CsLiF2 (C2/c): calculated and measured properties

Volume: calculated: PBE 18.74 Å³/atom; r²SCAN+rVV10 17.22 Å³/atom; r2SCAN 17.7 Å³/atom; HSE06 18.18 Å³/atom; the RPA on the volume (on PBEsol's orbitals) 17.77 Å³/atom | expt.: 17.88 Å³/atom (diffraction)